{"formula": "La6LuScO2", "sg": "Fm-3m, no. 225", "xc": "rMS-RPBEl", "cell volume per atom [Å³/atom]": 27.1}
{"formula": "TlSb2O4Br", "sg": "P4/mmm", "xc": "HSE06", "optical absorption threshold at 10 per micron [eV]": 3.147, "optical reflectance for 589 nm light [%]": 18.50, "refractive index n (λ = 589 nm)": 2.510, "extinction coefficient at 589 nm": 0.000, "refractive index n (λ = 193 nm)": 2.799, "extinction coefficient at 193 nm": 1.761}
{"formula": "MgSb2", "sg": "Immm", "xc": "r2SCAN", "density of states within about 0.2 eV of the Fermi energy [states/eV per atom]": 0.362}
{"formula": "TaTi4C5", "sg": "I4/m", "xc": "r2SCAN", "cell volume per atom [Å³/atom]": 10.3}
{"formula": "BeO", "sg": "I4/m, no. 87", "case": "+4.5% (001) biaxial strain, out-of-plane dimension fixed", "xc": "r2SCAN", "calculated band-gap energy [eV]": 6.51, "experiment": "unstrained BeO (wurtzite, P63mc): band gap 10.6 eV"}
{"formula": "MgZn2F6", "sg": "P-31m, no. 162", "case": "P = 12 GPa", "xc": "SevenNet-l3i5+D3(BJ) (machine-learned potential)", "cell volume per atom [Å³/atom]": 10.3}
{"formula": "K2Na2ZrS3Se", "sg": "Cm, no. 8", "xc": "PBEsol", "static dielectric constant ε0": 5.3}
{"formula": "PtAu", "sg": "R-3m", "case": "on the lattice of PtPd", "xc": "LDA", "min. optical phonon freq. at Γ (imag. as negative) [cm-1]": 91.25}
{"formula": "MgZn2Se3", "sg": "P3m1, no. 156", "xc": "HSE06", "calculated smallest valence-to-conduction band gap at the same k-point [eV]": 2.644, "hole eff. mass (directional harmonic avg.) [m₀]": 0.354}
{"formula": "HfZr2S2Se4", "sg": "P3m1, no. 156", "xc": "r²SCAN+D3(BJ)", "remark": "without LO-TO splitting", "highest optical phonon frequency at Γ [cm-1]": 323}
{"formula": "TaCo2Ga", "sg": "Fm-3m, no. 225", "case": "(001) plane strained biaxially by -2.4%", "xc": "WC", "density of states within about 0.2 eV of the Fermi energy [states/eV per atom]": 0.551, "mean carrier speed at the Fermi energy [10⁵ m/s]": 2.645, "spin polarization P close to the Fermi level [%]": 5.47, "maximum local spin moment [μB]": 0.900}
{"formula": "NiAs-type NbS", "xc": "BLYP", "min. optical phonon freq. at Γ (imag. as negative) [cm-1]": 131.8}
{"formula": "FrRb3Te2", "sg": "P-4m2", "xc": "r2SCAN", "lattice parameter along the a axis [Å]": 6.161, "c-axis lattice parameter [Å]": 8.711, "density [g cm⁻³]": 3.689, "average nearest-neighbor distance [Å]": 3.755, "avg. distance from Te to its 8 NNs [Å]": 3.773}
{"formula": "Mg2LiTlSe4", "sg": "Cm, no. 8", "xc": "r2SCAN", "cell volume per atom [Å³/atom]": 26.8}
{"formula": "Mg2ScZrAu2Ag2", "sg": "P-4m2, no. 115", "xc": "PET-OMat-S (machine-learned potential)", "remark": "without LO-TO splitting", "highest optical phonon frequency at Γ [cm-1]": 237}
{"formula": "VNi3", "sg": "Fmmm, no. 69", "xc": "LDA", "calculated band-gap energy [eV]": 0.00}
{"formula": "PCl3", "sg": "P6_3, no. 173", "case": "P = 1.5 GPa", "xc": "rVV10", "cell volume per atom [Å³/atom]": 25.3}
{"formula": "ordered Sn0.5Ge0.5S0.5Se0.5", "sg": "R3m, no. 160", "case": "+4.5% (0001) biaxial strain, out-of-plane dimension fixed", "xc": "r2SCAN", "average nearest-neighbor distance [Å]": 2.727, "minimum first-shell coordination distance d_min of Ge [Å]": 2.712, "longest Ge bond length in the first coordination shell [Å]": 3.221}
{"formula": "CsTlSe", "sg": "C2/m", "xc": "PET-OMat-S (machine-learned potential)", "min. optical phonon freq. at Γ (imag. as negative) [cm-1]": 30.97}
{"formula": "ordered Mg0.75Hg0.25Se", "sg": "P-43m, no. 215", "xc": "LDA", "compression modulus [GPa]": 52}
{"formula": "stannite Cu2HgSnSe4", "sg": "I-42m", "xc": "HSE06", "calculated band-gap energy [eV]": 0.37, "experiment": "band gap 0.17 eV (stannite, 300 K, direct)"}
{"formula": "marcasite-type FeSe2", "sg": "Pnnm, no. 58", "case": "(010) plane strained biaxially by +2%", "xc": "r2SCAN", "min. optical phonon freq. at Γ (imag. as negative) [cm-1]": 149.4, "average κL at room temperature [W/(m K)]": 20.54, "Tr(κL)/3 at room temperature with zero isotopic mass variance [W/(m K)]": 24.12, "experiment": "unstrained FeSe2 (Pnnm): thermal conductivity 7.96 W/(m K) (polycrystal, 99.7% dense, 300 K, less the electrons' part, laser flash)"}
{"formula": "Li2AcGaSe3S", "sg": "Cm, no. 8", "xc": "PBEsol", "calculated smallest valence-to-conduction band gap at the same k-point [eV]": 1.892}
{"formula": "Ru3CN2", "sg": "Amm2", "xc": "PBEsol", "remark": "without LO-TO splitting", "highest optical phonon frequency at Γ [cm-1]": 672}